Computed values

When CsNaGd2S4 (R-3m) (temperature: 300) is calculated with r2SCAN+rVV10 (remark: without scattering by spins), the largest principal value of the r2SCAN BTE lattice thermal conductivity tensor at 300 K is 4.35 W m-1 K-1, the mean κ_lat at 300 K with no phonon–isotope scattering (r2SCAN phonon BTE) is 3.49 W m-1 K-1, the κ_lat along the a axis at 300 K from the phonon Boltzmann equation in r2SCAN is 4.35 W m-1 K-1, the b-axis κl at T = 300 K obtained by solving the BTE with the r²SCAN functional is 4.35 W m-1 K-1 and the c-axis lattice thermal conductivity at 300 K from the Boltzmann transport equation with r2SCAN is 1.67 W m-1 K-1.
We ran r2SCAN on Fe2 Si3 (Pbcn) (without spin polarization) and found that its shear modulus of elasticity is 136 GPa and its modulus of elasticity is 334 GPa.
When K1 Na1 P6 (P1) is calculated with HSE06, the calculated minimum vertical gap between the valence and conduction bands is 2.48 eV.
We ran r2SCANh on β-strontium cyanamide and found that its electronic contribution to the dielectric constant is 2.95, its min. optical phonon freq. (Γ point) is 206 cm-1 and its ω_max(Γ) with LO–TO splitting is 2214 cm-1.
We ran HSE06 on O16 Po7 Pt1 (C2) and found that its calculated minimum vertical gap between the valence and conduction bands is 3.15 eV.
We ran r2SCAN+rVV10 on Hg1 I2 In2 S3 (C2) and found that its calculated density is 5.30 g/cc, its formation energy ΔEcp relative to the most competing phases is 74 meV/atom and its E_coh per atom is 2.81 eV per atom.
We ran r2SCAN on double perovskite Sr2DyTaO6 and found that its average volume per atom is 14.1 Å^3/atom.
We ran r2SCAN on Ca2 Na1 Nb4 O12 Sr1 (Pm) and found that its calculated density is 5.07 g/cc, its formation energy ΔEcp relative to the most competing phases is 26 meV/atom, its E_coh per atom is 6.35 eV per atom and its electronic density of states at the Fermi level N(EF) is 0.26 per eV per atom.
We ran r2SCAN on O8 Tl1 V3(11-1) (P2_1/m) and found that its surface energy γ is 0.46 J/m2.
When Co3 Ni1 (Pm-3m) (double counting: fixed, bands: r2scan, kelvin: 600) is calculated with r2SCAN+DMFT at 600 K with a fixed double counting, the relative change in resistivity for a tenfold reduction in the assumed scattering rate is 37 % and the paramagnetic DMFT electronic thermal conductivity at 600 K is 47.2 W m-1 K-1.
When Pb3Hf2S7 (Pnma) is calculated with r2SCAN+rVV10, the bulk elastic modulus is 58 GPa.
When Ag1 Al2 O4 Pt1 (P2/m) is calculated with r2SCAN, the hyperbolic bandwidth is 0.52 eV, the CIE 1976 a,b chroma is 8, the CIE L* is 59, the CIE a* is 7, the CIELAB b* is 4 and the smallest eigenvalue of the plasma frequency tensor is 0.81 eV.
We ran HSE06 on chalcopyrite zinc silicon phosphide and found that its HSE06 density-of-states hole mass mdh is 0.51 m₀, its density of states effective mass for electrons mde with the HSE06 hybrid functional is 0.44 m₀, its HSE06 hole complexity factor is 1.1, its minimum effective mass of holes over all directions at the HSE06 level is 0.43 m₀, its mh* in the heaviest direction (HSE06) is 0.50 m₀ and its min[E_VB1(k) − E_VB2(k)] for the top two valence bands near the VBM (HSE06) is 0.08 eV.
Experimentally, AlN (P63mc) has a thermal conductivity of 180 W/(m K) (ceramic, sintered). When aluminum nitride (F-43m) (temperature: 300, grain: 20) is calculated with Boltzmann equation in r2SCAN, the average lattice thermal conductivity at 300 K from the Boltzmann transport equation with r2SCAN is 312.65 W m-1 K-1, the lowest directional κL at 300 K (r2SCAN, phonon BTE) is 312.65 W m-1 K-1, the anisotropy factor κ_lat(max)/κ_lat(min) at T = 300 K from the BTE with the r2SCAN meta-GGA is 1.00, the mean relative spectral width of the phonon modes at 300 K from Boltzmann transport theory at the r²SCAN level is 0.20 %, the proportion of κL due to wave-like phonon tunnelling at 300 K (Boltzmann equation, r2SCAN) is 1.00 % and the mean phonon thermal conductivity κph at 300 K and 20 nm grain size calculated with the r2SCAN functional is 41.3 W m-1 K-1.
When O4 Rb4 Sn1 (P-1) is measured, the volume is 22.45 Å³/atom (293 K, diffraction). We ran r2SCAN on O4 Rb4 Sn1 (P2_1/c) and found that its average volume per atom is 22.9 Å^3/atom.
When Na6CdCl8 (Fm-3m) is calculated with r2SCAN, the formation enthalpy is -1.96 eV per atom.
When B3 Ge1 Na1 (R-3m) is calculated with r2SCAN, the shear modulus of elasticity is 62 GPa and the modulus of elasticity is 155 GPa.
When strontium metatantalate (P-31m) is calculated with r2SCAN, the bulk elastic modulus is 105 GPa.
When Ir2Te5 (Pbcn) is calculated with Meep, on r2SCAN+rVV10, the wire-grid polarizer extinction ratio at 365 nm is 43.3 dB and the wire grid polarizer transmission (365 nm) is 62 %.
When As1 Cl1 Hg1 Zn1 (Pna2_1) is calculated with r2SCAN, the calculated minimum vertical gap between the valence and conduction bands is 2.55 eV.
We ran r2SCAN, at 300 K with vibrations on B2 Be1 S4 (I-4) and found that its equilibrium volume at 300 K (r2SCAN + phonons) is 14.31 Å^3/atom.
We ran a learned potential, on a structure that the potential relaxed and DFT didn't on Lu1 S6 Sr2 Ta1 (P2_1/c) and found that its equilibrium volume V0 from ML force field relaxation only (no DFT relaxation) is 23.00 Å^3/atom, its formation energy from a machine-learning potential on its own relaxed structure without DFT relaxation is -1.944 eV per atom and its MLIP energy above competing phases (MLIP-relaxed structure, no DFT relaxation) is 42 meV/atom.
We ran DD-RSH-CAM with spin-orbit coupling on As1 Cs1 K1 (R-3m) and found that its calculated bandgap difference (lowest direct − fundamental, DD-RSH-CAM) is 0.28 eV.
When B4 Mn1 Re1 (Pmmn) is calculated with r2SCAN, the bulk elastic modulus is 268 GPa.